Computed values

Q: What does PBE give for Zr4MoN5 (space group R-3m) (remark: doubtful)?
A: The average DOS within approximately ±0.2 eV of the Fermi level is 0.465 states/eV per atom.

Task: estimate the PBE result for MnRhCd2 (space group Fm-3m, no. 225).
Answer: average DOS within approximately ±0.2 eV of the Fermi level 0.657 states/eV per atom, average band velocity magnitude at EF 4.524 10⁵ m/s, spin polarization P close to the Fermi level -28.52 % and max. atomic spin moment ms 3.731 Bohr magnetons

Q: What does PBE give for YH3 (yttrium trihydride) (space group Fm-3m, no. 225) (biaxially strained by +2.4% in the (001) plane)?
A: The average DOS within approximately ±0.2 eV of the Fermi level is 0.067 states/eV per atom.

Q: What does PBEsol give for TiO (space group Fm-3m)?
A: The average DOS within approximately ±0.2 eV of the Fermi level is 0.634 states/eV per atom.

Task: estimate the PBEsol result for Ta2NbW3 (space group Cmmm, no. 65) (biaxially strained by -1% in the (001) plane).
Answer: average DOS within approximately ±0.2 eV of the Fermi level 0.698 states/eV per atom, E_strain 3.617 meV atom⁻¹ and mean biaxial stress (tension positive) -3.418 GPa

In experiments on CoPt (P4/mmm), the ordered moment is 1.7 μB (for Co, on a powder).
Q: What does r2SCAN give for L11 CoPt?
A: The average DOS within approximately ±0.2 eV of the Fermi level is 0.899 states/eV per atom, the average band velocity magnitude at EF is 4.265 10⁵ m/s, the spin polarization P close to the Fermi level is -62.82 % and the max. atomic spin moment ms is 2.051 Bohr magnetons.

Q: What does LDA give for LiBe2SiGe (space group P4/nmm, no. 129)?
A: The average DOS within approximately ±0.2 eV of the Fermi level is 0.202 states/eV per atom.

Q: What does vdW-DF-C09 give for FePTe3 (space group C2/m, no. 12)?
A: The average DOS within approximately ±0.2 eV of the Fermi level is 0.571 states/eV per atom.

Task: estimate the PBE result for Cu3Au-type NiPt3.
Answer: average DOS within approximately ±0.2 eV of the Fermi level 1.664 states/eV per atom, spin polarization P close to the Fermi level -44.98 %, Hill shear modulus 89.73 GPa, isotropic Young's modulus in the Voigt–Reuss–Hill (VRH) scheme 240.7 GPa, single-crystal elastic constant C11 329.7 GPa and single-crystal elastic constant C12 214.2 GPa

Task: estimate the PBEsol result for Co2NiAl (space group I4/mmm, no. 139).
Answer: average DOS within approximately ±0.2 eV of the Fermi level 1.161 states/eV per atom, average band velocity magnitude at EF 2.285 10⁵ m/s, spin polarization P close to the Fermi level -63.84 % and max. atomic spin moment ms 1.174 Bohr magnetons

Q: What does PBE give for V2H (space group C2/m)?
A: The average DOS within approximately ±0.2 eV of the Fermi level is 0.732 states/eV per atom and the average band velocity magnitude at EF is 3.349 10⁵ m/s.

Q: What does TPSS give for Pb2TiMnO6 (space group P4/mmm)?
A: The average DOS within approximately ±0.2 eV of the Fermi level is 0.134 states/eV per atom, the spin polarization P close to the Fermi level is 81.07 % and the max. atomic spin moment ms is 2.724 Bohr magnetons.

Q: What does PBEsol give for PbTiO2Te (space group I4mm, no. 107) (pressurized to 20 GPa)?
A: The average DOS within approximately ±0.2 eV of the Fermi level is 0.264 states/eV per atom.

Q: What does r2SCAN give for Ni4In3Si3 (space group Pm)?
A: The average DOS within approximately ±0.2 eV of the Fermi level is 0.398 states/eV per atom.

Task: estimate the PBE result for PtPdGeSi (space group Pmn21).
Answer: average DOS within approximately ±0.2 eV of the Fermi level 0.246 states/eV per atom

In the lab, unstrained FePt (CuAuI type, P4/mmm) shows an ordered moment of 2.8 μB (for Fe, 300 K, atomically ordered).
Task: estimate the PBE result for FePt (space group Pm-3m) (on the lattice of FeCo).
Answer: average DOS within approximately ±0.2 eV of the Fermi level 1.318 states/eV per atom, average band velocity magnitude at EF 3.666 10⁵ m/s, spin polarization P close to the Fermi level -43.57 % and max. atomic spin moment ms 2.464 Bohr magnetons